Simulation summary

- PbGeSe$_{2}$Te, two-dimensional structure, using the PbSnSe$_{2}$Te cell parameters: DFT-LDA (remark: doubtful: the average over energy may be far from the value at the Fermi level itself, and can even change the other way) near-Fermi-level density of states (DOS, window half-width ≈ 0.2 eV) 0.675 states/eV per atom
- HfCr$_{3}$N$_{4}$ (space group Pm$\bar{3}$m, No. 221): DFT (PBE) (remark: not the ground state) near-Fermi-level density of states (DOS, window half-width ≈ 0.2 eV) 0.312 states/eV per atom, electron spin polarization in an energy window around E$_{F}$ 23.14 %, largest on-site spin moment 2.682 Bohr magnetons
- W$_{2}$MoCrN$_{4}$ (space group Cm, No. 8), (100) biaxial strain, ε$_{∥}$ = +1.5%, ε$_{⊥}$ = 0: DFT (PBE) (remark: doubtful) near-Fermi-level density of states (DOS, window half-width ≈ 0.2 eV) 0.514 states/eV per atom, E$_{strained}$ − E$_{unstrained}$ 9.844 meV/atom, mean in-plane stress (negative in compression) 10.76 GPa
- SnSi$_{3}$ (space group R$\bar{3}$m, No. 166): DFT-LDA near-Fermi-level density of states (DOS, window half-width ≈ 0.2 eV) 0.502 states/eV per atom, average electron speed at the Fermi level 7.811 10⁵ m/s
- Sr2Fe2OS2F2 (space group I4/mmm): PW91 near-Fermi-level density of states (DOS, window half-width ≈ 0.2 eV) 0.446 states/eV per atom, electron spin polarization in an energy window around E$_{F}$ -15.27 %, largest on-site spin moment 2.926 Bohr magnetons [experiment: ordered moment 3.3 μB (for Fe, give or take 0.1, taking the structure to be a non-collinear two-k one, at 12 to 20 K, by neutron diffraction, on a powder)]
- Ba2Sb (space group I4/mmm), +3.6% shear strain between [110] and [001]: DFT (PBEsol) near-Fermi-level density of states (DOS, window half-width ≈ 0.2 eV) 0.607 states/eV per atom
- AuCuSn2 (space group P-6m2): DFT (PBE) near-Fermi-level density of states (DOS, window half-width ≈ 0.2 eV) 0.359 states/eV per atom
- SnGeS$_{2}$Te$_{2}$ (space group Pm, No. 6), at a pressure of 1.5 GPa: PBE+D3(BJ) near-Fermi-level density of states (DOS, window half-width ≈ 0.2 eV) 0.418 states/eV per atom
- TaWC$_{2}$ (space group R$\bar{3}$m, No. 166): DFT (PBE) near-Fermi-level density of states (DOS, window half-width ≈ 0.2 eV) 0.371 states/eV per atom, average electron speed at the Fermi level 7.587 10⁵ m/s
- Co$_{2}$AgPd$_{2}$Si$_{5}$ (space group P4mm, No. 99): DFT (PBE) near-Fermi-level density of states (DOS, window half-width ≈ 0.2 eV) 0.518 states/eV per atom
- elemental thallium (space group P6$_{3}$/mmc, No. 194): r2SCAN meta-GGA near-Fermi-level density of states (DOS, window half-width ≈ 0.2 eV) 0.412 states/eV per atom, average electron speed at the Fermi level 11.34 10⁵ m/s
- Hf$_{2}$Ti$_{2}$VN$_{5}$ (space group R$\bar{3}$m, No. 166), ε = -4.5% along [11$\bar{2}$0], all other strain components zero: DFT (PBE) near-Fermi-level density of states (DOS, window half-width ≈ 0.2 eV) 0.435 states/eV per atom, E$_{strained}$ − E$_{unstrained}$ 35.45 meV/atom, uniaxial stress (tension positive) -25.62 GPa